First-principles data

ordered GeSe0.25S0.75 in Pm (Pm atomic arrangement with 33% mixed pairs) was studied in rev-vdW-DF2, where its cell volume per atom equals 24.1 Å3/atom.
TaLiS3 in R3c was studied in HSE06, where its cell volume per atom equals 19.0 Å3/atom.
Within MEAM (force field), C3Si7 in Cm is found to have a cell volume per atom of 14.2 Å3/atom.
AgNi4Ca2Sb3 in P-4m2 was studied in vdW-DF3-opt1, where its cell volume per atom equals 18.8 Å3/atom.
Ru3Si in Fm-3m was studied in LDA, where its cell volume per atom equals 13.0 Å3/atom.
InCuSe2 in Ima2 (C2 ordered phase) was studied in PET-OMat-S (machine-learned potential), where its cell volume per atom equals 25.3 Å3/atom. When InCuSe2 (I-42d) is measured, the volume is 24.30 Å³/atom (293 K, diffraction).
Within PBEsol, NbS2 in I41/a is found to have a cell volume per atom of 20.0 Å3/atom.
Within PET-OMat-S (machine-learned potential), MnNi2As in P4/mmm is found to have a cell volume per atom of 12.1 Å3/atom.
NbPbNO2 in P4/mmm (external pressure of 12 GPa) was studied in r2SCAN, where its cell volume per atom equals 12.7 Å3/atom.
Within MACE-MPA-0 (machine-learned potential), Al4Pt3Ru in P4/mmm is found to have a cell volume per atom of 14.2 Å3/atom.
K3SbO4 in P-43n was studied in HSE06, where its cell volume per atom equals 20.9 Å3/atom.
Co8Fe in I4/mmm was studied in MEAM (force field), where its cell volume per atom equals 11.2 Å3/atom.
Sr2Sc2O5 in P4/mmm (-3% uniaxial strain along [100]) was studied in SevenNet-0 (machine-learned potential), where its cell volume per atom equals 14.8 Å3/atom.
Al2Rb2As2O in C2/m was studied in PBEsol, where its cell volume per atom equals 23.7 Å3/atom.
Within PBEsol, La6CuAuAl6Si4 in P-62m (+4.5% biaxial strain in the (0001) plane) is found to have a cell volume per atom of 22.8 Å3/atom.
GaCoGe in P4/nmm (+1.2% equibiaxial strain in (001)) was studied in LDA (remark: doubtful), where its cell volume per atom equals 13.9 Å3/atom.
Within r2SCAN, ordered Hf0.8Zr0.2Ag in P4/mmm is found to have a cell volume per atom of 19.3 Å3/atom.
Within r2SCAN, Ta4SrO11 in P6322 (under uniaxial strain of +1% in the [1-100] direction) is found to have a cell volume per atom of 13.2 Å3/atom. Experimentally, unstrained Ta4SrO11 (P6322) has a volume of 13.05 Å³/atom (295 K, diffraction).
Within PBEsol, SnSr2H8 in C2/m (-2% equibiaxial strain in (001)) is found to have a cell volume per atom of 13.8 Å3/atom.
Within HSE06, ordered Cd0.5Zn0.5Se0.875Te0.125 in Pmm2 is found to have a cell volume per atom of 26.6 Å3/atom.
WTi8 in I4/mmm was studied in PET-OMAD-S (machine-learned potential), where its cell volume per atom equals 16.4 Å3/atom.
GaNiSi2O6 in R3 (R3 atomic arrangement with 50% mixed pairs) was studied in MACE-MPA-0 (machine-learned potential), where its cell volume per atom equals 10.8 Å3/atom.
CdRuBa2N in P4/mmm was studied in GAM, where its cell volume per atom equals 28.0 Å3/atom.
Within r2SCAN, ordered Hf2CTe0.5Se0.5 in P-6m2 is found to have a cell volume per atom of 16.7 Å3/atom.